Calculated properties

When Zr3SiP (Cmcm, No. 63) is calculated with hybrid DFT (HSE06), the density of states within about 0.2 eV of the Fermi level is 0.498 states/eV per atom, the shear modulus (Hill average) is 54.21 GPa, the Young's modulus (Hill average) is 143.0 GPa, the Poisson's ratio (Hill average) is 0.319, the longitudinal speed of sound in a polycrystal is 6.015 km/s and the transverse speed of sound in a polycrystal is 3.100 km/s.
When B2 ScAg (Pm-3m) is calculated with SCAN, the density of states within about 0.2 eV of the Fermi level is 0.653 states/eV per atom and the mean Fermi velocity is 5.778 10⁵ m/s.
We ran rVV10 on PtZrVTe6 (Cm, No. 8) and found that its density of states within about 0.2 eV of the Fermi level is 0.518 states/eV per atom, its spin polarisation near the Fermi level is 50.38 % and its largest spin moment on one atom is 1.526 μB.
When ZrPd5Ga (P4/mmm, No. 123) (-2% strain applied along the [001] axis) is calculated with r2SCAN+SOC, the density of states within about 0.2 eV of the Fermi level is 0.164 states/eV per atom and the uniaxial stress, positive in tension is -2.607 GPa.
We ran MS-B86bl on PtNi7 (P-6m2) (+1.5% uniaxial strain along [11-20]) and found that its density of states within about 0.2 eV of the Fermi level is 1.220 states/eV per atom, its spin polarisation near the Fermi level is -71.91 % and its largest spin moment on one atom is 0.804 μB.
We ran PBEsol+SOC on Fe2AlB2 (Cmmm, No. 65) and found that its density of states within about 0.2 eV of the Fermi level is 0.508 states/eV per atom, its largest spin moment on one atom is 1.207 μB and its largest orbital moment on one atom, in size is 0.005 μB. As measured, it has an ordered moment of 1.22 μB (for Fe, 5 K, SQUID saturation magnetization per Fe atom).
When Sc4GaSeS2 (P2/m, No. 10) is calculated with r2SCAN+rVV10, the density of states within about 0.2 eV of the Fermi level is 0.395 states/eV per atom.
When TiRh4Al5 (P4/mmm, No. 123) is calculated with hybrid DFT (HSE06), the density of states within about 0.2 eV of the Fermi level is 0.219 states/eV per atom.